Computed values

1. CoPdNi2 (C2/m): GGA-PBE magnetic moment 0.9 Bohr magnetons per atom
2. L12 MnPt3 (Pm-3m): PW91 magnetic moment 1.1 Bohr magnetons per atom [measured: saturation moment per atom = 1.01 μB]
3. La₂Mn₃Ir₃Ge₄ (P2/m, No. 10), +1.5% biaxial strain in the (001) plane: r²SCAN magnetic moment 0.8 Bohr magnetons per atom
4. FePtPdNi (Pmmm, No. 47): RPBE magnetic moment 1.2 Bohr magnetons per atom
5. Sr2NiGaO5 (Ima2): PBE+U magnetic moment 0.1 Bohr magnetons per atom
6. CoPtCu₂ (P2/m, No. 10): r²SCAN+rVV10 magnetic moment 0.6 Bohr magnetons per atom
7. Ba2FeTaO6 (P4/mmm): WC (remark: not the ground state) magnetic moment 0.4 Bohr magnetons per atom
8. HfVO₄ (P2₁/c, No. 14), on the lattice of TiVO4: LAK magnetic moment 0.2 Bohr magnetons per atom
9. B2 ErCd: GGA-PBEsol magnetic moment 1.2 Bohr magnetons per atom
10. SrNi5 (P6/mmm), on the lattice of LaNi5: DFT-LDA magnetic moment 0.0 Bohr magnetons per atom
11. FeCo2MnNi4 (P-4m2): r²SCAN magnetic moment 1.5 Bohr magnetons per atom
12. Li₄FeF₇ (F-43m, No. 216): r²SCAN magnetic moment 0.4 Bohr magnetons per atom
13. CoNi2Fe3 (P3m1): GGA-PBE magnetic moment 1.8 Bohr magnetons per atom
14. LiCr3Fe3P4 (P-6m2): GGA-PBE magnetic moment 0.5 Bohr magnetons per atom
15. VGeO4 (Cmmm), on the lattice of MnGeO4: GGA-PBE magnetic moment 0.2 Bohr magnetons per atom
16. PtNiCu₃ (R3m, No. 160), +2% biaxial strain in the (0001) plane: GGA-PBEsol magnetic moment 0.1 Bohr magnetons per atom
17. ReWSe₄ (P-6m2, No. 187): r²SCAN magnetic moment 0.2 Bohr magnetons per atom
18. Re₅Ni₁₀In₄Sb (R-3m, No. 166): GGA-PBE magnetic moment 0.4 Bohr magnetons per atom
19. CoCu₂ (Fm-3m, No. 225): RPBE magnetic moment 0.6 Bohr magnetons per atom
20. Hf₄CrCN₄ (R3m, No. 160): GGA-PBE magnetic moment 0.2 Bohr magnetons per atom
21. VHfCN (P4/mmm, No. 123), +2% biaxial strain in the (001) plane, other dimensions held: GGA-PBE (remark: doubtful) magnetic moment 0.1 Bohr magnetons per atom
22. KNaFe₄As₄ (Cmmm, No. 65), spins ferromagnetic: GGA-PBEsol magnetic moment 0.3 Bohr magnetons per atom
23. Mn2FePd9 (P4/mmm), on the lattice of Mn2FeNi9: GGA-PBEsol magnetic moment 1.0 Bohr magnetons per atom
24. MnFeCoNi₅ (Pmm2, No. 25), +1.2% biaxial strain in the (001) plane: GGA-PBE magnetic moment 1.3 Bohr magnetons per atom